hexagonal FeGe in P6/mmm (double counting: fixed, bands: r2scan, kelvin: 600) was studied in r2SCAN+DMFT at 600 K with a fixed double counting, paramagnetic, where its calculated paramagnetic-phase band gap from dynamical mean-field theory equals 0.0 eV, its long-lived local magnetic moment (DMFT) equals 1.12 μ_B and its instantaneous on-site magnetic moment m$_{inst}$ (DMFT) equals 1.986 μ_B. In experiments on FeGe (hexagonal kagome (CoSn type), P6/mmm), the band gap is 0 eV (metallic, no gap).
VMo$_{3}$ in Fm-3m was studied in r2SCAN+DMFT at 600 K with a fixed double counting, paramagnetic, where its calculated paramagnetic-phase band gap from dynamical mean-field theory equals 0.0 eV, its mass enhancement m*/m from DFT+DMFT equals 1.10, its Sommerfeld coefficient γ per formula unit from DMFT equals 5.2 mJ/(mol K²), its instantaneous on-site magnetic moment m$_{inst}$ (DMFT) equals 1.781 μ_B and its long-lived local magnetic moment (DMFT) equals 0.07 μ_B.
Ti$_{3}$NiC in Cmcm was studied in PBEsol+DMFT at 600 K with a fixed double counting, paramagnetic, where its calculated paramagnetic-phase band gap from dynamical mean-field theory equals 0.0 eV, its mass enhancement m*/m from DFT+DMFT equals 1.17, its Sommerfeld coefficient γ per formula unit from DMFT equals 10.8 mJ/(mol K²), its maximum DMFT instantaneous local moment √⟨m_z²⟩ equals 1.59 μ_B and its maximum persistent local magnetic moment along one axis in the paramagnetic state (DMFT) equals 0.11 μ_B.
Within r2SCAN+DMFT at 600 K with a fixed double counting, paramagnetic, Sc$_{5}$ZrCo$_{4}$ in Cm (double counting: fixed, bands: r2scan, kelvin: 600) is found to have a calculated paramagnetic-phase band gap from dynamical mean-field theory of 0.0 eV, a mass enhancement m*/m from DFT+DMFT of 1.20, a Sommerfeld coefficient γ per formula unit from DMFT of 27.5 mJ/(mol K²), a maximum persistent local magnetic moment along one axis in the paramagnetic state (DMFT) of 0.16 μ_B and a maximum DMFT instantaneous local moment √⟨m_z²⟩ of 1.37 μ_B.
Within r2SCAN+DMFT at 600 K with a fixed double counting, paramagnetic, half-Heusler MgNiSb in F-43m is found to have a calculated paramagnetic-phase band gap from dynamical mean-field theory of 0.0 eV, a mass enhancement m*/m from DFT+DMFT of 1.22, a Sommerfeld coefficient γ per formula unit from DMFT of 4.2 mJ/(mol K²), an instantaneous on-site magnetic moment m$_{inst}$ (DMFT) of 0.894 μ_B and a long-lived local magnetic moment (DMFT) of 0.06 μ_B.
CoNi$_{3}$ in P6$_{3}$/mmc was studied in PBEsol+DMFT at 600 K with a fixed double counting, paramagnetic, where its calculated paramagnetic-phase band gap from dynamical mean-field theory equals 0.0 eV, its mass enhancement m*/m from DFT+DMFT equals 2.37, its Sommerfeld coefficient γ per formula unit from DMFT equals 88.0 mJ/(mol K²), its maximum DMFT instantaneous local moment √⟨m_z²⟩ equals 1.74 μ_B and its maximum persistent local magnetic moment along one axis in the paramagnetic state (DMFT) equals 1.24 μ_B.
Mn$_{2}$Fe in I4/mmm was studied in PBEsol+DMFT at 600 K with a fixed double counting, paramagnetic, where its calculated paramagnetic-phase band gap from dynamical mean-field theory equals 0.0 eV, its maximum DMFT instantaneous local moment √⟨m_z²⟩ equals 3.32 μ_B and its maximum persistent local magnetic moment along one axis in the paramagnetic state (DMFT) equals 2.99 μ_B.
Within PBEsol+DMFT at 600 K with a fixed double counting, paramagnetic, Heusler Ni2MnSn in Fm-3m is found to have a calculated paramagnetic-phase band gap from dynamical mean-field theory of 0.0 eV, a maximum DMFT instantaneous local moment √⟨m_z²⟩ of 3.73 μ_B and a maximum persistent local magnetic moment along one axis in the paramagnetic state (DMFT) of 3.60 μ_B.
Within PBEsol+DMFT at 600 K with U = 5.9 eV and a fixed double counting, paramagnetic, TiFeAs in P-62m (u: 5.9, double counting: fixed, bands: pbesol, kelvin: 600) is found to have a calculated paramagnetic-phase band gap from dynamical mean-field theory of 0.0 eV, a mass enhancement m*/m from DFT+DMFT of 2.68, a Sommerfeld coefficient γ per formula unit from DMFT of 42.4 mJ/(mol K²), a maximum persistent local magnetic moment along one axis in the paramagnetic state (DMFT) of 1.12 μ_B and a maximum DMFT instantaneous local moment √⟨m_z²⟩ of 1.97 μ_B.
Within PBEsol+DMFT at 600 K with U = 8.1 eV, paramagnetic, BaCoO$_{2}$ in P3$_{1}$21 (u: 8.1, double counting: following, bands: pbesol, kelvin: 600) is found to have a calculated paramagnetic-phase band gap from dynamical mean-field theory of 2.7 eV, a maximum persistent local magnetic moment along one axis in the paramagnetic state (DMFT) of 2.84 μ_B and a maximum DMFT instantaneous local moment √⟨m_z²⟩ of 2.87 μ_B.
Mn$_{6}$AlGe in P4/mmm was studied in r2SCAN+DMFT at 600 K with a fixed double counting, paramagnetic, where its calculated paramagnetic-phase band gap from dynamical mean-field theory equals 0.0 eV, its maximum DMFT instantaneous local moment √⟨m_z²⟩ equals 3.25 μ_B and its maximum persistent local magnetic moment along one axis in the paramagnetic state (DMFT) equals 2.91 μ_B.
Ti$_{2}$Ge$_{3}$ in Cmce was studied in PBEsol+DMFT at 600 K with a fixed double counting, paramagnetic, where its calculated paramagnetic-phase band gap from dynamical mean-field theory equals 0.0 eV, its mass enhancement m*/m from DFT+DMFT equals 1.16, its Sommerfeld coefficient γ per formula unit from DMFT equals 7.1 mJ/(mol K²), its maximum DMFT instantaneous local moment √⟨m_z²⟩ equals 1.65 μ_B and its maximum persistent local magnetic moment along one axis in the paramagnetic state (DMFT) equals 0.16 μ_B.